In2SbAs in P212121 / HSE06 / theoretical band gap 0.64 eV [expt.: InAs0.50Sb0.50 (alloy, zinc blende, F-43m): band gap = 0.11 eV (film, 5 K, magneto-infrared transmission)]
InGa7Sb8 in F-43m / r2SCAN+rVV10 / theoretical band gap 0.26 eV
tetragonal Ag16PbBe8Ge7O32 in I-4 / HSE06 / theoretical band gap 1.72 eV
tetragonal Ge2TeS3 in I-4 / DD-r2SCANH with spin-orbit coupling / theoretical band gap 2.25 eV
trigonal Li4Ho3ScTe8 in P3m1 / HSE06 (remark: 4f levels left out) / theoretical band gap 1.78 eV
triclinic Na7Cu3HgP4 in P1 / DD-r2SCANH with spin-orbit coupling / theoretical band gap 1.18 eV
hexagonal TaNb2B6 in P6/mmm / r2SCAN / theoretical band gap 0.00 eV
tetragonal PbO2 (lead(IV) oxide) in P4/nmm / HSE06 with spin-orbit coupling / theoretical band gap 1.97 eV [expt.: PbO2 (β, P42/mnm): optical gap = 1.7 eV]
monoclinic MgRu16Zn2Si in C2/m / r2SCAN / theoretical band gap 0.00 eV
cubic AgAsO3 in Fd-3m / HSE06 / theoretical band gap 1.10 eV
La2Pd6B in R-3m / r2SCAN / theoretical band gap 0.00 eV
orthorhombic Y2BiGaO7 in Imma / r2SCAN / theoretical band gap 1.48 eV